orthorhombic yttrium indium oxide (+1.5% equibiaxial strain in (001)) was studied in DFT-HSE06, where its average volume per atom equals 13.1 Å³/atom. When unstrained YInO3 (P63cm) is measured, the volume is 13.86 Å³/atom (diffraction). Within PET-OMat-S (machine-learned potential), PtNi$_{3}$Al$_{4}$ [No. 229] is found to have an average volume per atom of 12.8 Å³/atom. Within r2SCAN+D3(BJ), Mg3AlGaSe6 [R3m] (+1.5% uniaxial strain along [1-100]) is found to have an average transverse strain of -0.488 %. RbCN [No. 59] was studied in DFT-PBEsol, where its computed bandgap equals 5.03 eV. Y$_{3}$Sb$_{2}$Te [No. 164] was studied in DFT-PBEsol, where its C$_{33}$ equals 94.91 GPa, its C$_{44}$ equals 56.97 GPa, its Hill-averaged Poisson ratio equals 0.256, its aggregate compressional wave velocity V$_{P}$ equals 4.328 km/s, its polycrystalline transverse sound velocity equals 2.479 km/s and its θ$_{D}$ from elastic constants equals 268.3 K. Cs$_{3}$Ag$_{2}$AuCl$_{6}$ [No. 12] was studied in DFT-r2SCAN, where its average volume per atom equals 49.2 Å³/atom. Within DFT-r2SCAN, PbCdSSe [P3m1] is found to have a density ρ of 6.286 g/cm^3, a mean NN distance of 2.631 Å, a unit cell dimension a of 4.267 Å, a c of 7.214 Å and a ⟨d$_{NN}$⟩ (Cd site, 4-fold coordination) of 2.641 Å. Mg$_{2}$SnPbS$_{2}$Se$_{2}$ [No. 8] (+2% uniaxial deformation along [001]) was studied in DFT-PBEsol (remark: doubtful), where its total (electronic + ionic) dielectric constant equals 49.8. MoCo$_{2}$Au$_{2}$ [No. 164] was studied in DFT-PBEsol, where its C$_{13}$ equals 123.6 GPa, its C$_{33}$ equals 270.2 GPa, its C$_{44}$ equals 26.78 GPa, its max. atomic spin moment m$_{s}$ equals 0.983 μB, its Hill-averaged Poisson ratio equals 0.400 and its aggregate compressional wave velocity V$_{P}$ equals 4.036 km/s. CaCrMnP$_{2}$ [No. 119] was studied in SCAN+rVV10, where its DOS near E$_{F}$ (about ±0.2 eV) equals 0.432 states/eV per atom, its spin polarization around the Fermi energy equals -19.63 % and its max. atomic spin moment m$_{s}$ equals 1.982 μB. ordered MgSe$_{0.75}$Te$_{0.25}$ [No. 8] was studied in DFT-PBEsol, where its bulk modulus B equals 44 GPa. B$_{4}$N$_{3}$P [No. 6] was studied in DFT-HSE06, where its computed bandgap equals 1.74 eV.